Simulation summary

In the lab, LiCrO2 (R-3m) shows a volume of 8.76 Å³/atom (diffraction).
Q: What does PBEsol give for O3-lithium chromium oxide (remark: not the ground state)?
A: The volume is 9 Å³/atom.

Q: What does PBE give for Cu$_2$InGaO$_4$ [No. 187]?
A: The lattice constant a is 3.186 Å, the c lattice constant is 23.29 Å, the ρ is 6.091 g/cm3, the mean NN distance is 1.923 Å, the shortest center-to-vertex distance in the O coordination polyhedron is 1.855 Å and the d$_{max}$ from O to its first coordination shell is 2.075 Å.

Task: estimate the PBE+D3(BJ) result for WNbS3Se [P3m1].
Answer: mean density of states in a window of roughly ±0.2 eV centred on E$_F$ 0.454 states/eV per atom

Q: What does LDA give for paraelectric lithium niobate (+1.5% biaxial strain in the (0001) plane)?
A: The ε$_⊥$ (normal to the (0001) plane) is -1.126 %.

Experiment gives Mn3GaC (Pm-3m) a saturation moment per atom of 0.852 μB (cubic perovskite, ferromagnetic cubic phase).
Task: estimate the r2SCAN result for antiperovskite Mn$_3$GaC.
Answer: net magnetic moment μ 1.6 Bohr magnetons per atom

Q: What does LDA give for NbW$_3$Se$_8$ [No. 187] (on the lattice of NbW3S8)?
A: The mean density of states in a window of roughly ±0.4 eV centred on E$_F$ is 0.234 states/eV per atom.

Q: What does WC give for tetragonal zirconium dihydride?
A: The theoretical band gap is 0.0 eV.

Task: estimate the PET-MAD-S 1.6 (machine-learned potential) result for α-diplatinum silicide (+1.6% biaxial strain in the (110) plane) (remark: doubtful).
Answer: ΔE vs. the undeformed cell 5.751 meV atom⁻¹ and mean in-plane stress σ$_∥$ (positive = tensile) 3.780 GPa